Computed values

[SevenNet-l3i5 (machine-learned potential)] AsCoS (Pmn21, orthorhombic): volume per atom = 14.9 A^3/atom [measured: AsCoS (Pca21): volume = 14.51 Å³/atom (diffraction)]
[rVV10] S2SeTaTe5Ti3 (Pm, monoclinic): volume per atom = 25.8 A^3/atom
[GGA-PBEsol] Zr3TiFe2As3 (Amm2): volume per atom = 15.7 A^3/atom
[r²SCAN] CoFeSi2Sr (I-4m2, tetragonal): volume per atom = 16.7 A^3/atom
[GGA-PBEsol] Pt5S2Se2 (Pc, monoclinic): volume per atom = 17.4 A^3/atom
[rev-vdW-DF2] HfSe4Te2Ti2 (C2/c, monoclinic): volume per atom = 24.5 A^3/atom
[vdW-DF-cx] Ge2IrNi2Si (P4mm, tetragonal): volume per atom = 13.8 A^3/atom
[PET-OMAD-S (machine-learned potential)] CdHg4S2Se3 (P1, triclinic): volume per atom = 27.2 A^3/atom
[r2SCAN+D3(BJ)] Pt2S3Se (Pm, monoclinic): volume per atom = 19.2 A^3/atom
[PET-OMAD-S (machine-learned potential)] Ag3Ca4Rh (R-3m, rhombohedral): volume per atom = 22.7 A^3/atom
[r2SCAN+SOC] LuPPt (P-6m2, hexagonal): volume per atom = 18.1 A^3/atom
[r²SCAN] F6NbZn (R-3, rhombohedral): volume per atom = 13.4 A^3/atom